DFT results

We ran r²SCAN+SOC on the point defect Bᵢ× in RuLa₂Si (space group R3m) (28-atom cell, from the pure elements) (remark: doubtful: it includes the strain energy of another functional's geometry) and found that its defect formation energy is 0.77 eV.
When a neutral As-on-B antisite in B2AsP (space group P-4m2) (32-atom cell, from the pure elements) is calculated with PBEsol+D3 (remark: doubtful: it includes the strain energy of another functional's geometry), the defect formation energy is 4.07 eV.
When Ni₂Sc₂Si(010) (space group C2/c) (10.0 Å film) is calculated with DFT (PBEsol), the work function is 3.74 eV.
When the point defect Sn_Si× in Sn₃Rh₉Y₃Si₂ (space group P6̄2m) (34-atom cell) is calculated with r²SCAN+D3(BJ), the density of states within about 0.4 eV of the Fermi level is 0.271 states/eV per atom.
When InZnMg(112̄0) (space group P6̄m2) (6.9 Å film) is calculated with r2SCAN meta-GGA, the work function is 4.11 eV.
We ran HSE06 hybrid DFT on ZnTlCl₃(001) (space group C2/m) (4.9 Å film) and found that its electron affinity is 2.44 eV.
We ran r2SCAN meta-GGA on S substituting for N (site 4 of 6) in AlB2N3 (space group Pm) (1 in 36) and found that its theoretical widest gap near the Fermi level is 2.966 eV and its theoretical gap between filled and empty levels is 0.000 eV.
We ran DFT (PBEsol) on ordered Ta₀.₅Nb₀.₅C (space group I4₁/amd) and found that its theoretical band gap is 0.00 eV.
When the point defect N_Se (site 2 of 3) in Y₆AsSe₅ (space group C2/m) (1 in 15) is calculated with DFT (PBEsol), the density of states within about 0.4 eV of the Fermi level is 0.411 states/eV per atom.
When the (110) surface of η-Mn3N2 (space group I4/mmm) (7.9 Å film) is calculated with HSE06 hybrid DFT (remark: not the ground state), the work function is 3.40 eV.
When the point defect As_O (6-fold site) in tetragonal TiSrO₃ (1 in 24) is calculated with r²SCAN+D3(BJ) (remark: doubtful: it includes the strain energy of another functional's geometry), the substitution energy is 9.18 eV.
We ran DFT (PBEsol) on the point defect V_Ti× in TiLu₂O₅ (space group C2/c) (32-atom cell, from the pure elements) (remark: doubtful: the cell's symmetry or starting geometry may have kept it from a lower structure) and found that its defect formation energy is 15.21 eV.
When the point defect Cu_Zn in ZnYMgCa (space group F4̄3m) (1 in 8) is calculated with AM05, the density of states within about 0.4 eV of the Fermi level is 0.762 states/eV per atom.
We ran r2SCAN meta-GGA on CrRbF₆ (space group R3̄) and found that its largest spin moment on one atom is 1.006 μB.
When a slab model of the (100) surface of IrB (about 8 Å thick) is calculated with DFT (PBEsol), the lattice constant a is 2.845 Å, the lattice constant b is 5.206 Å, the mean distance to the nearest neighbour is 2.018 Å and the height between the outermost atoms is 7.028 Å.
We ran Stillinger-Weber (force field) on Zn₃S₂Te(010) (space group Imm2) (11.9 Å film) and found that its surface energy is 1.07 J/m2.
When SnSc₆Mg (space group P6̄m2) is calculated with PET-OMat-S (machine-learned potential), the bulk modulus is 56 GPa.
When the point defect V_Al× (9-fold site) in Al₉Ru₂Y₃ (space group Immm) (42-atom cell) is calculated with r2SCAN meta-GGA, the mean outward shift of the defect site's first shell of neighbours is -0.009 Å and the largest shift of a host atom is 0.254 Å.
We ran r²SCAN+SOC on AuSrP(100) (space group I4̄m2) (8.6 Å film) and found that its density of states within about 0.2 eV of the Fermi level is 0.372 states/eV per atom.
When Ru2RhPt (space group P4mm) is calculated with DFT (PBEsol), the lowest optical phonon at the zone centre (negative if imaginary) is 115.9 cm⁻¹.
We ran vdW-DF2 on Re substituting for Ag in chalcopyrite AgInSe2 (space group I-42d) (1 in 10) and found that its net spin moment of the cell is 0.000 μB and its largest spin moment on one atom is 0.000 μB.
We ran DFT (PBEsol) on the point defect Fe_Mn in MnTiO₄ (space group I4̄m2) (1 in 5) and found that its theoretical gap between filled and empty levels is 0.000 eV.
We ran DFT (PBEsol) on the point defect Cd_Mg in ZnRh₅Mg₂B₂ (space group P4/mbm) (1 in 8) and found that its substitution energy is 1.03 eV.
When neutral vanadium on the Cr site in GaCrV₂O₆ (space group R3) (40-atom cell) is calculated with DFT (PBEsol) (remark: doubtful: the moment doesn't fit the electron count, so bands are partly filled on this k-mesh), the density of states within about 0.4 eV of the Fermi level is 0.532 states/eV per atom, the spin polarisation near the Fermi level is 67.41 %, the net spin moment of the cell is 3.198 μB and the largest spin moment on one atom is 2.146 μB.
When a neutral H interstitial in AlNbO4 (space group C2/c) (24-atom cell) is calculated with r2SCAN meta-GGA, the net spin moment of the cell is 1 μB.
We ran SevenNet-l3i5 (machine-learned potential) on the point defect Se_Pd× (site 2 of 2) in Pd₃PtSe₈ (space group C2/m) (36-atom cell, from the pure elements) (remark: doubtful: it includes the strain energy of another functional's geometry) and found that its defect formation energy is 1.04 eV.
When WZ AlAs is calculated with HSE06 hybrid DFT, the volume is 22.9 Å³/atom. Measurements on AlAs (F-43m) find a volume of 22.67 Å³/atom (diffraction).
We ran DFT-LDA on Ga2AsSb (space group P21) and found that its density of states within about 0.4 eV of the Fermi level is 0.388 states/eV per atom.
We ran PET-MAD-S 1.6 (machine-learned potential) on BaScAuTe3 (space group P21/m) and found that its volume is 31.4 Å³/atom.
We ran r²SCAN+rVV10 on Ni₃Rh (space group Pm3̄m) (remark: doubtful) and found that its volume is 11.4 Å³/atom.
We ran DFT (PBEsol) on InCuMg₂S₄ (space group I4̄2m) and found that its elastic constant C13 is 57.03 GPa, its elastic constant C33 is 82.55 GPa, its elastic constant C44 is 30.19 GPa, its Poisson's ratio (Hill average) is 0.354, its longitudinal speed of sound in a polycrystal is 5.254 km/s and its transverse speed of sound in a polycrystal is 2.496 km/s.
We ran DFT-LDA on the point defect Na_Ta (site 1 of 2) in 6R-TaSe₂ (1 in 8) (remark: doubtful: the cells may differ in a second way, such as a distortion that only some of them made, so their differences needn't come from the stated change) and found that its density of states within about 0.4 eV of the Fermi level is 0.527 states/eV per atom.